Computed values

PtAu2 (space group P-3m1) by EAM (force field) => volume 16 Å³/atom
Ta-Ni compound TaNi2 (space group I4/mmm, tetragonal) by MACE-MPA-0 (machine-learned potential) => volume 13 Å³/atom; vs lab value: volume 13.23 Å³/atom (diffraction)
CsKBr2 (space group Fm-3m) by DFT-LDA => static dielectric constant 8
N (space group Cmcm), -1.5% uniaxial strain along [010] by vdW-DF-cx => volume 18 Å³/atom
Cd5MgSe4Te2 (space group P3m1, trigonal) by PET-OMat-S (machine-learned potential) => volume 32 Å³/atom
GaBiS3 (space group P21/m) by PBE0 => shear modulus (Hill average) 19.02 GPa, Young's modulus (Hill average) 48.27 GPa, highest zone-centre vibration of the computed cell 349.8 cm⁻¹, Poisson's ratio (Hill average) 0.269, longitudinal speed of sound in a polycrystal 3.430 km/s, transverse speed of sound in a polycrystal 1.929 km/s
Ta-V-Co compound TaVCo6 (space group Cmmm, orthorhombic) by SevenNet-0 (machine-learned potential) => lowest optical phonon at the zone centre (negative if imaginary) 87.64 cm⁻¹
AuS2 (gold sulfide) (space group Pa-3, cubic) by LAK => calculated band gap 0.0 eV